DFT results

Compound; Space group; Case; Method; Remark; Result; experimental value
Cl6 In1 Pb1 Sc1; #149; -; DFT-LDA; doubtful: it relaxed to a cell whose proportions differ from the given one's by over 8%; incompressibility 24 GPa; -
ReFeCo; P3m1; -; WC; -; "near-Fermi-level density of states (DOS, window half-width ≈ 0.2 eV) 1.208 states/eV per atom; ⟨vF⟩ 3.197 10⁵ m/s; spin polarisation near the Fermi level -11.52 %; maximum site-projected spin moment 1.947 μ_B"; -
In1 P1 Sr1; #156; -; PET-OMat-S (machine-learned potential); -; incompressibility 38 GPa; -
C5 Ti4 W1; #187; -; DFT (PBEsol); without LO-TO splitting; top zone-centre optical mode 712 1/cm; -
As1 Bi1 Ca2 Cs2; #99; -; PET-OMAD-S (machine-learned potential); -; V/N 39.6 A^3/atom; -
Au1 Ni5; #123; -; OFR2; -; "near-Fermi-level density of states (DOS, window half-width ≈ 0.2 eV) 1.401 states/eV per atom; spin polarisation near the Fermi level -74.65 %; maximum site-projected spin moment 0.672 μ_B"; -
Se3 Te5 Zn8; #156; -; PET-OMAD-S (machine-learned potential); without LO-TO splitting; top zone-centre optical mode 225 1/cm; -
B1 Be2 F2 Fr1 O3; #155; -; DFT (PBEsol); -; V/N 14.0 A^3/atom; -
S4 Se2 V2 Zr1; #164; -; rVV10; -; magnetic moment 0.23 μB per atom; -
Hf1 O3 Pb1; #148; -; PET-OMat-S (machine-learned potential); -; "direction-averaged lattice contribution to the thermal conductivity at room temperature 6.630 W/(m·K); κph(300 K) perpendicular to the c axis 9.185 W/(m·K); c-axis component of the lattice thermal conductivity tensor at room temperature 1.521 W/(m·K); average κL at room temperature (isotopically pure) 6.643 W/(m·K)"; -
Pd2 Y1 Zn1; #123; -; r2SCAN+rVV10; -; V/N 17.4 A^3/atom; -
Ca1 Mo2 O8 Pb1; #82; -; DFT (PBEsol); -; incompressibility 77 GPa; -
Cu1 Pd1; #166; -; AM05; -; calculated Eg 0.00 eV; Cu1 Pd1 (Pm-3m): band gap 0 eV (metallic, no gap)
MoAu6Zn; P4/mmm; -; AM05; doubtful: a missing or small moment may come from starting with too little spin, or none; "near-Fermi-level density of states (DOS, window half-width ≈ 0.2 eV) 0.922 states/eV per atom; maximum site-projected spin moment 0.000 μ_B"; -
PbRuTeO6; P312; -1% biaxial strain in the (0001) plane; SOGGA; -; V/N 13.9 A^3/atom; -
Br6 Cs2 Hg1 Sn1; #148; -; PET-OMAD-S (machine-learned potential); without LO-TO splitting; top zone-centre optical mode 141 1/cm; -